Computed values

SnHfS4 (P3m1), uniaxially strained by +4.5% along [1-100]
functional: r²SCAN+D3(BJ)
lowest zone-centre optic mode frequency (negative when imaginary): 21.19 cm^-1

Ti4GeC2P (P-6m2)
functional: r²SCAN
remark: doubtful: the average over energy may be far from the value at the Fermi level itself, and can even change the other way
DOS within ~0.2 eV of EF: 0.376 states/eV per atom

TiS (P-6m2)
functional: HSE06
remark: without LO-TO splitting
highest optical phonon frequency at Γ: 396 cm^-1

W3RuN4 (P3m1)
functional: r²SCAN
DOS within ~0.2 eV of EF: 0.591 states/eV per atom

OsLaSi3 (I4mm)
functional: PBEsol
lowest zone-centre optic mode frequency (negative when imaginary): 121.5 cm^-1

GaInAu2Te4 (P1)
functional: r²SCAN+rVV10
remark: doubtful: it includes the strain energy of another functional's geometry
E_mix (ref. AuGaTe2 and AuInTe2, both P1): -19.35 meV/atom

rock-salt calcium oxide
functional: GLLB-SC
calculated direct gap Eg,dir: 7.625 eV
experimental value: smallest direct gap = 6.88 eV (NaCl type, single crystal, 2 K, direct gap at X point)

Pd3Ti2 (C2/m)
functional: LDA
remark: doubtful: it includes the strain energy of another functional's geometry
heat of formation: -0.60 eV/atom

epsilon-tricobalt nitride, biaxially strained by -2.25% in the (11-20) plane, cell otherwise fixed
functional: PBEsol+DMFT
calculated bandgap energy: 0.00 eV

KLi2P (R-3m)
functional: r²SCAN
heat of formation: -0.67 eV/atom

RhRuP (F-43m)
functional: HSE06
calculated bandgap energy: 0.00 eV

Zn2CdMg2Se5 (R3m), biaxially strained by +1.5% in the (0001) plane, cell otherwise fixed
functional: PET-OMat-S (machine-learned potential)
energy relative to the unstrained structure: 3.989 meV/atom
mean in-plane stress (negative in compression): 1.575 GPa

RbK3F8 (Immm)
functional: PBEsol
V/N: 17.0 Å³/atom

Hf2SrBaO6 (R3)
functional: r²SCAN+D3(BJ)-ATM
static dielectric constant κ: 12.9

rhombohedral tungsten disulfide
functional: LDA
V/N: 16.8 Å³/atom
experimental value: volume = 17.74 Å³/atom (diffraction)

AlPtHf (P6_3/mmc)
functional: MS0
DOS within ~0.2 eV of EF: 0.566 states/eV per atom